DFT (PBE) predicts that zinc-blende magnesium selenide has a volume per atom of 27 Å^3/atom.
MACE-MPA-0+D3(BJ) (machine-learned potential) predicts that ordered ZrGe0.5Si0.5O4 (I-4) has a volume per atom of 10 Å^3/atom.
DFT (PBE) gives ordered Mg2Sn0.5Si0.5O4 (F-43m) a volume per atom of 11 Å^3/atom.
PET-OMAD-S (machine-learned potential) gives SnCuO2 (P4/nmm) a volume per atom of 16 Å^3/atom.
DFT (PBE) gives B11 TiAg (P4/nmm) a volume per atom of 17 Å^3/atom. Experimentally, TiAg (P4/mmm) has a volume of 17.17 Å³/atom (diffraction).
DFT (PBEsol) gives PbSb2O6 (P-31m) a volume per atom of 15 Å^3/atom. In experiments on it, the volume is 14.54 Å³/atom (diffraction).
PET-OMat-S (machine-learned potential) gives NaAg2In3S6 (C2/m) a volume per atom of 21 Å^3/atom.
DFT (PBEsol) gives CuAu-ordered In0.5Ga0.5Sb a volume per atom of 32 Å^3/atom.
PET-OMAD-S (machine-learned potential) gives CuBiOTe (P4/nmm) a volume per atom of 19 Å^3/atom.
PET-MAD-S 1.6+D3(BJ) (machine-learned potential) gives ordered Al0.25Ga0.75N (Amm2) a volume per atom of 11 Å^3/atom.
PET-OMAD-S (machine-learned potential) predicts that ordered MgTe0.5Se0.5 (R-3m) has a volume per atom of 23 Å^3/atom.
DFT (PBE) gives In4AlGaP4As2 (Cm) a volume per atom of 25 Å^3/atom.
DFT (LDA) predicts that rock-salt sodium fluoride has a volume per atom of 11 Å^3/atom. Experiment gives it a volume of 12.44 Å³/atom (303 K, diffraction).
PBE+D3(BJ) gives SbTaSe4 (Cm) a volume per atom of 24 Å^3/atom.
DFT (PBE) predicts that In10Al2AsPSb10 (P1) has a volume per atom of 34 Å^3/atom.
SevenNet-0 (machine-learned potential) predicts that Mg3SnGe2Si2N8 (P1) has a volume per atom of 12 Å^3/atom.
PET-OMat-S (machine-learned potential) predicts that Au3Ag (C2/m) has a volume per atom of 18 Å^3/atom.
PET-OMat-S (machine-learned potential) gives Cd4S3Te (Pmm2) a volume per atom of 28 Å^3/atom.
PET-OMat-S (machine-learned potential) gives WAu3 (Fm-3m) a volume per atom of 17 Å^3/atom.
EAM (force field) predicts that Pt12Pd2Au (C2/m) has a volume per atom of 15 Å^3/atom.
PBE+D3(BJ) gives HfTiN2BrCl (Pm) a volume per atom of 19 Å^3/atom.
Stillinger-Weber (force field) predicts that ordered ZnSe0.5Te0.5 (R3m) has a volume per atom of 26 Å^3/atom.
PET-OMat-S (machine-learned potential) gives MnNi4 (I4/mmm) a volume per atom of 11 Å^3/atom.
SevenNet-l3i5 (machine-learned potential) gives PtNiGeSi (P21/m) a volume per atom of 15 Å^3/atom.
DFT (LDA) gives face-centered cubic silver a volume per atom of 16 Å^3/atom. As measured, Ag (Fm-3m) has a volume of 17.05 Å³/atom (293 K, diffraction).
DFT (PBEsol) predicts that Li3Ga2 (R-3m) (remark: doubtful) has a volume per atom of 15 Å^3/atom. Measurements on Li3Ga2 (R-3m) find a volume of 15.30 Å³/atom (diffraction).
PET-OMat-S (machine-learned potential) predicts that ordered Hf0.5Zr0.5SnS4 (C222) has a volume per atom of 26 Å^3/atom.
DFT (PBEsol) gives NiCu (P-6m2) a volume per atom of 11 Å^3/atom.
DFT (PBE) gives Na2PdH4 (I4/mmm) a volume per atom of 13 Å^3/atom.
SevenNet-0 (machine-learned potential) predicts that Ge2Sb2Se2S3 (Cm) has a volume per atom of 27 Å^3/atom.
DFT (PBE) gives GaAl5As3P3 (Pmm2) a volume per atom of 22 Å^3/atom.
DFT (PBE) gives Sn2GePb (C2) a volume per atom of 35 Å^3/atom.